DFT results

| Formula | Space group | Case | Theory | Remark | Result | measured |
|---|---|---|---|---|---|---|
| Li₂CuSb | F4̄3m | +2% biaxial strain in the (001) plane, other dimensions held | PBEsol | - | energy relative to the unstrained cell 4.222 meV/atom; mean in-plane stress, positive in tension 2.330 GPa | - |
| ScGaAl₂Sb₄ | Cm | - | PBEsol | doubtful | hole mass (harmonic mean over directions) 0.377 m_e | - |
| MnFeAgGe | F4̄3m | - | AM05 | - | volume 14 Å³/atom | - |
| AgY3S3TeSe | P-6 | - | HSE06@PBE | - | calculated band gap 2.5 eV | - |
| ScAlN₂ | Cm | - | PBE | doubtful: it includes the strain energy of another functional's geometry | formation energy -1.4 eV/atom | - |
| Ga₄AlN₅ | I4̄m2 | +1.5% biaxial strain in the (100) plane | SevenNet-l3i5 (machine-learned potential) | - | volume 12 Å³/atom | - |
| PbZn3Se2Te2 | Cm | - | PBEsol | - | density 6.129 g/cm³; mean distance to the nearest neighbour 2.556 Å; lattice constant a 15.49 Å; lattice constant b 4.173 Å; lattice constant c 7.231 Å; β of the conventional cell 108.8 ° | - |
| MgZnW₂O₈ | P2 | - | PET-OMAD-S+D3(BJ) (machine-learned potential) | - | bulk modulus 155 GPa | - |
| TlAl | Cmmm | - | PET-OMAD-S (machine-learned potential) | - | formation energy 0.3 eV/atom | - |
| Ni₂AuIn₂ | P3m1 | - | r2SCAN | - | density of states within about 0.2 eV of the Fermi level 0.493 states/eV per atom | - |
| GaAl₂B₃N₆ | P3m1 | +1.5% shear strain between [11-20] and [1-100] | HSE03 | - | calculated band gap 4.6 eV | - |
| Rb2LiCr3F12 | R-3m | - | PBE+U | - | volume 16 Å³/atom | - |
| LuRe₆Sn₆ | P6/mmm | - | PET-OMat-S (machine-learned potential) | - | formation energy 0.3 eV/atom | - |
| Sc₂Ge₂S₅ | P3̄m1 | - | LDA (VWN) | - | electron effective mass 0.35 m_e | - |
| InGa2As3 | Imm2 | - | GFN1-xTB (tight binding) | - | bulk modulus 60 GPa | - |
| Mo₄Se₃S₅ | Cm | -2.4% biaxial strain in the (100) plane | r2SCAN+rVV10 | - | hole mass (harmonic mean over directions) 0.964 m_e | - |
| 15R-ZnS | - | - | LDA | - | energy relative to the P63mc structure 0.43 meV/atom | - |
| Mg₃Zn₅S₈ | Pm | - | PBEsol | - | formation energy -1.0 eV/atom | - |
| HfNbTi₂O₈ | Cmm2 | -2% uniaxial strain along [100] | MACE-MPA-0 (machine-learned potential) | - | volume 12 Å³/atom | - |
| AuCuSn₂ | P3̄m1 | - | PBE | - | volume 22 Å³/atom | - |
| InGa3Al2N6 | P-4m2 | - | PBE | - | elastic constant C33 240.3 GPa; elastic constant C44 128.8 GPa | - |
| Ba₂La₂MnO₆ | I4/mmm | -1% uniaxial strain along [110] | PW91 | - | largest spin moment on one atom 3.605 μB | - |
| As₂ScB₃N₆ | P3m1 | on the lattice of As2AlB3N6 | PBE+D3(BJ) | - | mean distance to the nearest neighbour 1.742 Å; mean distance from the Sc site to its 3 nearest neighbours 1.981 Å | - |
| Hf₂SSe₃ | P3m1 | -2% biaxial strain in the (0001) plane | PBE+D3(BJ) | - | volume 23 Å³/atom | - |
| TaSiC₂ | P3m1 | +0.75% shear strain between [11-20] and [1-100] | PBEsol | - | density of states within about 0.2 eV of the Fermi level 0.483 states/eV per atom; mean Fermi velocity 3.348 10⁵ m/s; energy relative to the unstrained cell 0.286 meV/atom; shear stress 0.978 GPa | - |
| CuAu-ordered InGaP₂ | - | - | PBEsol | - | density 4.522 g/cm³; mean distance to the nearest neighbour 2.417 Å; lattice constant a 3.989 Å; lattice constant c 5.688 Å; mean distance from the P site to its 4 nearest neighbours 2.452 Å | - |
| Ca₂ZrTiO₆ | Amm2 | - | PBEsol | - | volume 13 Å³/atom | - |
| K₂TaNbO₆ | P4/mmm | +1.8% shear strain between [001] and [100] | r2SCAN+D3(BJ)-ATM | doubtful | hole mass (harmonic mean over directions) 1.466 m_e | - |
| CaCuMnF₆ | P3̄1c | - | r2SCAN | - | largest spin moment on one atom 4.530 μB | - |
| TlInS₂-II | - | - | GW (G0W0@PBE) | - | calculated band gap 1.0 eV | TlInS2 (monoclinic layered, C2/c): band gap 2.23 eV (300 K, optical measurements) |
| Pt₃PdSi₄ | Pmc2₁ | -1.5% uniaxial strain along [100], other dimensions held | PBEsol | - | density of states within about 0.4 eV of the Fermi level 0.250 states/eV per atom; energy relative to the unstrained cell 2.698 meV/atom; uniaxial stress, positive in tension -3.989 GPa | - |
| SnZn₃S₂Se₂ | - | 2D form | PBE | - | formation energy -0.4 eV/atom | - |